Mg2CuGaSe4 (I-42m) / PET-OMAD-S (machine-learned potential) / bulk modulus: 55 GPa
CdZn4S4Se (I-4m2) / SevenNet-0 (machine-learned potential) / bulk modulus: 65 GPa
Mg2PtGaO6 (R3) / MACE-MPA-0 (machine-learned potential) / bulk modulus: 156 GPa
BaAgSn (Imm2) / PET-OMat-S (machine-learned potential) / bulk modulus: 36 GPa
BSiGeP (Cc) / PBEsol / bulk modulus: 115 GPa
MgTiO3 (Cmcm) / MACE-MPA-0 (machine-learned potential) / bulk modulus: 173 GPa [observed: MgTiO3 (R-3): bulk modulus 161 GPa (single crystal, high-pressure single-crystal X-ray diffraction)]
Ti5AgAl4 (P4/mmm) / PBEsol / bulk modulus: 122 GPa
La2PtAl (Amm2) / PBEsol / bulk modulus: 65 GPa
Cs2HfCl4Br2 (C2/m) / optB88-vdW / bulk modulus: 18 GPa
HfTiW6 (Cmmm) / MACE-MPA-0 (machine-learned potential) / bulk modulus: 266 GPa
Al2AsSb (C222) / PET-OMat-S (machine-learned potential) / bulk modulus: 57 GPa
NbTiGe (I4/mmm) / SevenNet-l3i5 (machine-learned potential) / bulk modulus: 173 GPa
Ag2GaBTe4 (I-4) / PET-OMAD-S+D3(BJ) (machine-learned potential) / bulk modulus: 61 GPa
CsKSb2STe2Se (P1) / PBEsol / bulk modulus: 12 GPa
ZrTe4 (P4/mcc) / PET-OMAD-S (machine-learned potential) / bulk modulus: 31 GPa
Mo2RhPt (P4/mmm) / PET-OMAD-S (machine-learned potential) / bulk modulus: 272 GPa
LiZrPtGa (F-43m) / PET-OMat-S (machine-learned potential) / bulk modulus: 128 GPa
Na2ScPS4 (P2/m) / PBEsol / bulk modulus: 57 GPa
SrPt2In2 (I4/mmm) / PBEsol / bulk modulus: 93 GPa
ZrNb2Pt (P4_2/mmc) / PET-OMat-S (machine-learned potential) / bulk modulus: 169 GPa
TaRhCu2 (I4/mmm) / PBEsol / bulk modulus: 223 GPa
Ni2AuGa (P4/mmm) / PBEsol / bulk modulus: 191 GPa
RbLiTeBr6 (P312) / PBEsol+D3 (remark: doubtful: it relaxed to a cell whose proportions differ from the given one's by over 8%) / bulk modulus: 17 GPa
RbRhS2 (R3m) / PBEsol / bulk modulus: 71 GPa
Zn5CdTe5Se (Cm) / Stillinger-Weber (force field) / bulk modulus: 55 GPa
Gd4P3Sb (Cmmm) / PBEsol / bulk modulus: 78 GPa
BaK2HfSe3S (P1) / MACE-MPA-0 (machine-learned potential) / bulk modulus: 20 GPa
SrCd2Bi2 (P-3m1) / BEEF-vdW / bulk modulus: 29 GPa
InGa3As2SbP (Pm) / PET-MAD-S 1.6 (machine-learned potential) / bulk modulus: 59 GPa
NbTiN (P4/nmm) / HSE06 / bulk modulus: 225 GPa
CaCd2C3N6 (C2/m) / LDA / bulk modulus: 101 GPa
AuMg5 (P-62m) / PBEsol / bulk modulus: 53 GPa